First-principles data

According to DD-PBE0, the lead titanium tin oxide PbTi2SnO6 [Amm2] (+2.4% (001) biaxial strain) has a theoretical smallest valence-to-conduction band gap at the same k-point of 2.352 eV.
At the DFT-HSE06 level, dipotassium ditelluride [P63/mmc] shows a theoretical smallest valence-to-conduction band gap at the same k-point of 1.503 eV.
According to mTASK, ordered Hg0.25Mg0.75Se0.75Te0.25 [P3m1] has a theoretical smallest valence-to-conduction band gap at the same k-point of 1.909 eV.
At the HISS level, ordered In0.2Al0.8P0.2Sb0.8 [R3m] shows a theoretical smallest valence-to-conduction band gap at the same k-point of 0.696 eV and a directionally averaged hole effective mass (harmonic mean) of 0.227 m₀.
According to DFT-HSE06, the barium calcium phosphide BaCa2P2 [P-3m1] has a theoretical smallest valence-to-conduction band gap at the same k-point of 2.283 eV.
According to HISS+SOC, ordered SnS0.6Te0.4 [C2/m] (lattice fixed to that of Pb5S3Te2) has a theoretical smallest valence-to-conduction band gap at the same k-point of 0.443 eV.
At the HISS+SOC level, Rb5AgC2O6F2 [Pm] shows a theoretical smallest valence-to-conduction band gap at the same k-point of 4.802 eV.
At the DD-RSH-CAM level, the cesium rubidium indium fluoride Cs2RbInF6 [Fm-3m] shows a theoretical smallest valence-to-conduction band gap at the same k-point of 11.92 eV.
At the DFT-r2SCAN level, Al2PAsO8 [Cmmm] shows a theoretical smallest valence-to-conduction band gap at the same k-point of 2.695 eV.
At the DFT-HSE06 level, Zn2SnSiAs4 [I-42m] (-0.8% biaxial strain in the (001) plane) shows a theoretical smallest valence-to-conduction band gap at the same k-point of 0.792 eV, an energy difference ΔE with respect to the unstrained lattice of 1.040 meV per atom and an average in-plane stress (tensile positive) of -0.903 GPa.
According to DFT-HSE06, the cesium potassium chloride CsK2Cl3 [P-3m1] has a theoretical smallest valence-to-conduction band gap at the same k-point of 6.230 eV.
At the DFT-HSE06 level, B3N2P [R32] shows a theoretical smallest valence-to-conduction band gap at the same k-point of 3.108 eV.
At the r2SCAN+SOC level, KIF [I4/mmm] shows a theoretical smallest valence-to-conduction band gap at the same k-point of 1.236 eV.
According to N12, InGaN2 [R-3m] (+1.6% biaxial strain in the (10-10) plane, other dimensions held) has a theoretical smallest valence-to-conduction band gap at the same k-point of 0.638 eV. As measured, In0.5Ga0.5N (alloy, wurtzite, P63mc) has a band gap of 1.75 eV (film, 295 K, optical absorption).
According to DFT-r2SCAN, the scandium hafnium oxide Sc2Hf2O7 [C2/m] has a theoretical smallest valence-to-conduction band gap at the same k-point of 5.130 eV.
At the DFT-r2SCAN level, Ag2RhO2F [P-3m1] shows a theoretical smallest valence-to-conduction band gap at the same k-point of 0.420 eV.